revPBE run on CsCl-type LaMg finished: density of states within about 0.2 eV of the Fermi energy = 1.088 states/eV per atom, Fermi velocity averaged over the Fermi surface = 3.417 10⁵ m/s
vdW-DF-cx run on Li2FeNiO4 (space group I-4m2), +1.6% biaxial strain in the (110) plane, other dimensions held finished: density of states within about 0.2 eV of the Fermi energy = 0.570 states/eV per atom, spin polarization ratio near the Fermi energy = -43.19 %, highest spin magnetic moment among all atomic sites = 2.930 μ_B
revPBE run on trigonal Hf2TiC3 (space group No. 164) finished: density of states within about 0.2 eV of the Fermi energy = 0.142 states/eV per atom
PBEsol run on tetragonal ordered Sr0.5Ca0.5CuO2 (space group No. 123), -2% biaxial strain in the (110) plane finished: density of states within about 0.2 eV of the Fermi energy = 0.178 states/eV per atom, E(ε) − E(0) = 8.759 meV/atom, average in-plane stress (σxx + σyy)/2 (tensile > 0) = -5.609 GPa
LAK run on hexagonal TiWN2 (space group No. 187), at 7.5 GPa finished: density of states within about 0.2 eV of the Fermi energy = 0.301 states/eV per atom, Fermi velocity averaged over the Fermi surface = 2.171 10⁵ m/s
PBE run on MnO2 (space group Pnnm) finished: density of states within about 0.2 eV of the Fermi energy = 0.197 states/eV per atom, highest spin magnetic moment among all atomic sites = 2.390 μ_B; vs expt.: MnO2 (P42/mnm): ordered moment 2.34 μB (for Mn)
RPBE run on ZrMoS4 (space group P-6m2), -0.75% uniaxial strain along [11-20] (remark: doubtful) finished: density of states within about 0.2 eV of the Fermi energy = 0.164 states/eV per atom
PBEsol run on monoclinic W4FeNiB4 (space group No. 12) finished: density of states within about 0.2 eV of the Fermi energy = 0.385 states/eV per atom
PBE run on tetragonal KBiNb2O6 (space group No. 123), at 10 GPa finished: density of states within about 0.2 eV of the Fermi energy = 0.402 states/eV per atom
PBEsol run on tetragonal PdF2 (space group No. 136), on the lattice of CoF2 finished: density of states within about 0.2 eV of the Fermi energy = 0.663 states/eV per atom
LDA (VWN) run on orthorhombic Mo5Ni (space group No. 65), at 7.5 GPa finished: density of states within about 0.2 eV of the Fermi energy = 0.984 states/eV per atom
LDA run on cubic Pd2Si (space group No. 225), +1% biaxial strain in the (001) plane finished: density of states within about 0.2 eV of the Fermi energy = 0.485 states/eV per atom, Fermi velocity averaged over the Fermi surface = 6.407 10⁵ m/s
rev-vdW-DF2 run on trigonal CdSiSbCl (space group No. 156) finished: density of states within about 0.2 eV of the Fermi energy = 0.516 states/eV per atom
LAK run on AgCu5Pb2 (space group Amm2), on the lattice of AgCu5Sn2 finished: density of states within about 0.2 eV of the Fermi energy = 0.266 states/eV per atom
r²SCAN run on monoclinic Hf2Zr2NbN5 (space group No. 8) finished: density of states within about 0.2 eV of the Fermi energy = 0.248 states/eV per atom
PBEsol run on AlB2-type ScB2, +1% uniaxial strain along [11-20] finished: density of states within about 0.2 eV of the Fermi energy = 0.306 states/eV per atom, Fermi velocity averaged over the Fermi surface = 6.044 10⁵ m/s, E(ε) − E(0) = 1.486 meV/atom, uniaxial normal stress (compression negative) = 4.977 GPa
vdW-DF-cx run on cubic LiAg2Cd (space group No. 225), on the lattice of MgAg2Cd finished: density of states within about 0.2 eV of the Fermi energy = 0.303 states/eV per atom, Fermi velocity averaged over the Fermi surface = 11.77 10⁵ m/s
PBE run on Sr2PdHgO4 (space group P4/mmm) (remark: doubtful) finished: density of states within about 0.2 eV of the Fermi energy = 0.217 states/eV per atom
PBEsol run on trigonal CoIr2 (space group No. 164) finished: density of states within about 0.2 eV of the Fermi energy = 1.057 states/eV per atom, Fermi velocity averaged over the Fermi surface = 4.629 10⁵ m/s, spin polarization ratio near the Fermi energy = -17.67 %, highest spin magnetic moment among all atomic sites = 1.561 μ_B
PBE run on orthorhombic ordered TaSi0.5Ge0.5 (space group No. 47), at 6 GPa finished: density of states within about 0.2 eV of the Fermi energy = 0.417 states/eV per atom, Fermi velocity averaged over the Fermi surface = 7.941 10⁵ m/s
AM05 run on cubic Mn3Ge (space group No. 221) finished: density of states within about 0.2 eV of the Fermi energy = 1.114 states/eV per atom, Fermi velocity averaged over the Fermi surface = 1.904 10⁵ m/s, spin polarization ratio near the Fermi energy = 62.78 %, highest spin magnetic moment among all atomic sites = 1.652 μ_B, energy per atom referenced to the P63/mmc structure = 25.64 meV/atom; vs expt.: ordered moment 0.87 μB (powder, for Mn, saturation magnetisation per Mn)
PBE run on VSSe, free-standing 2D crystal finished: density of states within about 0.2 eV of the Fermi energy = 0.580 states/eV per atom, spin polarization ratio near the Fermi energy = -5.17 %, highest spin magnetic moment among all atomic sites = 0.473 μ_B
PBE run on rhombohedral ZrNbCN (space group No. 160) finished: density of states within about 0.2 eV of the Fermi energy = 0.326 states/eV per atom, Fermi velocity averaged over the Fermi surface = 6.793 10⁵ m/s
PBEsol run on hexagonal YGaPb (space group No. 189) (remark: doubtful) finished: density of states within about 0.2 eV of the Fermi energy = 0.526 states/eV per atom
PBE run on hexagonal Mg3Au (space group No. 194), +1.6% biaxial strain in the (0001) plane finished: density of states within about 0.2 eV of the Fermi energy = 0.323 states/eV per atom, E(ε) − E(0) = 4.588 meV/atom, average in-plane stress (σxx + σyy)/2 (tensile > 0) = 2.165 GPa
rev-vdW-DF2 run on tetragonal CrCo3Tl2Se4 (space group No. 115), +1.2% shear strain between [110] and [001] (remark: doubtful) finished: density of states within about 0.2 eV of the Fermi energy = 0.517 states/eV per atom, spin polarization ratio near the Fermi energy = 40.56 %, highest spin magnetic moment among all atomic sites = 2.592 μ_B, E(ε) − E(0) = 0.153 meV/atom, shear stress = 0.204 GPa
PBE run on Zr2WTiSe8, free-standing 2D crystal (remark: doubtful: the average over energy may be far from the value at the Fermi level itself, and can even change the other way) finished: density of states within about 0.2 eV of the Fermi energy = 0.519 states/eV per atom
LDA run on tetragonal TaW2Cr2 (space group No. 139) finished: density of states within about 0.2 eV of the Fermi energy = 0.486 states/eV per atom
PBEsol run on hexagonal CaNi5 (space group No. 191), on the lattice of CaZn5 finished: density of states within about 0.2 eV of the Fermi energy = 1.582 states/eV per atom, spin polarization ratio near the Fermi energy = -76.32 %, highest spin magnetic moment among all atomic sites = 0.553 μ_B
PBE run on tetragonal HfTaC2 (space group No. 123) finished: density of states within about 0.2 eV of the Fermi energy = 0.272 states/eV per atom, Fermi velocity averaged over the Fermi surface = 7.881 10⁵ m/s, Voigt–Reuss–Hill shear modulus = 210.6 GPa, Young's modulus (Voigt–Reuss–Hill average) = 506.0 GPa, single-crystal elastic constant C11 = 547.8 GPa, single-crystal elastic constant C12 = 179.6 GPa; vs expt.: HfTaC2 (alloy, Fm-3m): Young's modulus 559.3 GPa
PBE run on orthorhombic MgSnP2C2 (space group No. 25) finished: density of states within about 0.2 eV of the Fermi energy = 0.320 states/eV per atom
PBE+D2 run on romarchite (SnO) finished: density of states within about 0.2 eV of the Fermi energy = 0.036 states/eV per atom